Lu2Be2CoGaO8 (#14) by r2SCAN -> shear modulus G 88 GPa, Young modulus 229 GPa
Tl2PdAs4Se6S2(001) (#2) by r2SCAN+rVV10 -> ionisation energy 5.30 eV
CeBiNTe2 (#129) by r2SCAN -> shear modulus G 15 GPa, Young modulus 41 GPa
Pt2Cu (#164) by optB86b-vdW -> magnetization M 0.00 μ_B/atom
WMo2Tc3Al (P4/nmm), (110) surface by r2SCAN -> surface energy per unit area 2.77 J m⁻²
Na4Tl4Al6Si6O24BrF (#146) by HSE06 -> theoretical band gap 4.77 eV
Li2RhH3 (Immm), spin-orbit: if heavy by r2SCAN with the coupling to phonons -> γ (r2SCAN, with SOC correction if any) 2.53 mJ/(mol K²)
Lu6RhN4 (#139) by r2SCAN -> volume 15.5 Å3/atom
mercury(II) bromide (#205) by r2SCAN+rVV10 -> volume 27.6 Å3/atom; vs experimental value: HgBr2 (Cmc21): volume 32.73 Å³/atom (diffraction)
NdBiHf2O7 (Cc) by HSE06 (remark: 4f levels left out) -> theoretical direct band gap 4.98 eV
Sr4Bi3I (#221) by r2SCAN+rVV10 -> magnetization M 0.00 μ_B/atom
LiSr2Ge3 (#70) by r2SCAN+rVV10 -> crystal density 4.50 g/cm³, E_hull (compound itself excluded from the hull) -1 meV per atom, cohesive energy 3.61 eV per atom, density of states at the Fermi energy 0.16 per eV per atom
Ag2AuRhS4 (#55) by r2SCAN -> crystal density 6.81 g/cm³, E_hull (compound itself excluded from the hull) 10 meV per atom, cohesive energy 3.60 eV per atom
NaMg3NbAs4 (#215), temperature: 300 by derived from AMSET without the carriers' screening of phonons (r2SCAN's bands fitted to HSE06's, with spin-orbit coupling), and from the phonons' Boltzmann equation (r2SCAN) -> maximum p-type thermoelectric figure of merit at 600 K (κL scaled from 300 K) 0.25
NdTh (R-3m) by linear response in r2SCAN -> electron-phonon coupling constant 1.02
WFeGe (F-43m) by r2SCAN -> crystal density 11.88 g/cm³, E_hull (compound itself excluded from the hull) 75 meV per atom, cohesive energy 5.46 eV per atom
Mg3WN4 (#31) by r2SCAN -> ε∞ 4.57, frequency of the lowest Γ-point optical mode 124 1/cm, ω_max(Γ) with LO–TO splitting 917 1/cm, average frequency of the IR-active modes 416 1/cm
MnGe7O16 (#71) by HSE06 -> largest atomic magnetic moment 2.59 μB, μ_0M_s 0.00 T, magnetic energy difference ΔE = E_other − EFM (lowest-energy other order) -2 meV per magnetic atom
TiV3O (#129), compare: mixture by PBEsol -> volume V from the PBE functional revised for solids (PBEsol) 11.58 Å3/atom, E_form at the PBEsol level -1.079 eV per atom, maximum local magnetic moment (PBEsol) 0.00 μB
anti-post-perovskite V3PN(130) by PBEsol -> E_vac − EF 4.17 eV
TaW2Si4N9 (P3m1) by r2SCAN -> enthalpy of formation -1.10 eV per atom
ZrPtPb (F-43m), temperature: 300 by r2SCAN -> lattice thermal conductivity along [001] at 300 K obtained by solving the BTE with r2SCAN force constants 10.84 W/(m K)
GeNb9O9Cl20F (#1) by r2SCAN+D4 -> enthalpy of formation -2.05 eV per atom
KBa3Ta4O12 (#229) by r2SCAN -> difference in %R between polarizations (λ = 633 nm) 0 points, CIELAB a* − b* 20
BeSiSe3 (#9) by DD-r2SCANH with spin-orbit coupling -> excess of the smallest direct bandgap over the fundamental bandgap at the DD-r2SCANH level 0.01 eV
Nd2NiO4 (P42/ncm) by r2SCAN+U -> enthalpy of formation -2.97 eV per atom
CdGa18P18S (#1) by r2SCANh -> theoretical band gap with SOC 2.24 eV, E_hull (compound itself excluded from the hull) 34 meV per atom
MgNiP2O7 (P1) by r2SCAN+U -> volume 10.7 Å3/atom
silicon disulfide (#217) by r2SCAN -> highest zone-centre vibrational wavenumber excluding the longitudinal-optical (LO) shift 568 1/cm, phonon frequency ω of the strongest Raman-active mode with 120 < ω < 400 cm⁻¹ 334 1/cm, Raman efficiency of the most intense line between 120 and 400 cm⁻¹ 621.4 10⁻⁹ per cm and steradian, integrated intensity of the strongest Raman peak between 120 and 400 cm⁻¹ relative to the whole spectrum 55 %, combined scattering efficiency of all Raman peaks from 120 to 400 cm⁻¹ (longitudinal optical phonons omitted) 1012.9 10⁻⁹ per cm and steradian; vs experimental value: SiS2 (bulk chain structure of edge-sharing tetrahedra, Ibam): highest zone-centre phonon 630 cm⁻¹ (Raman)
Ti2Pt15Sn3 (R-3m) by isotropic Eliashberg theory in PBEsol -> superconducting Tc within the isotropic approximation to Eliashberg theory 0.0 K
Nb8W6O7 (P4/mmm) by r2SCAN -> shear modulus G 132 GPa, Young modulus 339 GPa
GaCCl6F (#2), element: F by the Bethe-Salpeter equation for an X-ray absorption spectrum (on r2SCAN's bands) -> σ_abs at the first F K-edge XAS peak (BSE) 1.53 Mb